Computed values

r²SCAN gives Zn_Mg× (site 1 of 2) in Zn₂MgO₃ (P3m1, #156) (36-atom cell) a calculated widest band gap in the vicinity of the Fermi level of 1.647 eV and a calculated occupied-unoccupied gap of 1.647 eV. In experiments on Zn2MgO3 (alloy, P63mc), the band gap is 3.99 eV (film, optical transmission).

PET-MAD-S 1.6 (machine-learned potential) predicts that Si_Ge in Al₂YGe₂ (P-3m1, #164) (1 in 12) has a substitutional energy of 0.2 eV.

GGA-PBEsol predicts that Fe_Al (site 2 of 3) in Al₆Ga (R-3m, #166) (1 in 24) has a lattice parameter along the a axis of 2.848 Å, a length of lattice vector c of 47.46 Å, an average of the 12 shortest interatomic distances from the doping site of 2.767 Å and a relative change in mean atomic volume of -2.780 %.

GGA-PBEsol predicts that the (11-20) surface of SnInAgCu (P3m1, #156) (6.4 Å film) has an E_surf of 0.8 J m-2.

rev-vdW-DF2 gives FeTiCl₆ (R3, #146) a volume per atom of 23 Å^3/atom.

HSEsol gives a 2D sheet of CdI2-type SnSe₂ (3 layers) an ionization potential of 6.5 eV.

GFN1-xTB (tight binding) gives InGa3Al2P6 (C2) an isotropic shear modulus μ (Hill approximation) of 36.28 GPa, a Young's modulus (Voigt–Reuss–Hill average) of 93.08 GPa, an isotropic Poisson ratio (VRH) of 0.283, an empirical-model Hv of 5.479 GPa, a longitudinal acoustic velocity (polycrystalline average) of 5.881 km s⁻¹ and a S-wave velocity of the polycrystalline material of 3.237 km s⁻¹.

PET-MAD-S 1.6 (machine-learned potential) predicts that V_Si× in TaTiSi₂ (P-6m2, #187) (36-atom cell, from the pure elements) has a formation enthalpy of 0.9 eV.

PBE+D3(BJ) predicts that ZnCs₂Br₄ (Pnma, #62) has a heat of formation of -1.8 eV atom⁻¹.

PBEsol+D3 predicts that a 2D sheet of ordered Ge₀.₅Si₀.₅P (Cm, #8) (3 layers) (remark: doubtful) has an E_vac − E_CBM of 4.5 eV.

GGA-PBE gives Sn₃Cd₂O₈ (C2/m, #12) a lowest zone-center optical phonon frequency (negative if imaginary) of 85.29 cm^-1.

revPBE predicts that a 2D sheet of BiSn₂Sb₃Te₈ (Cm, #8) (1 layer) has an ionization potential of 4.9 eV.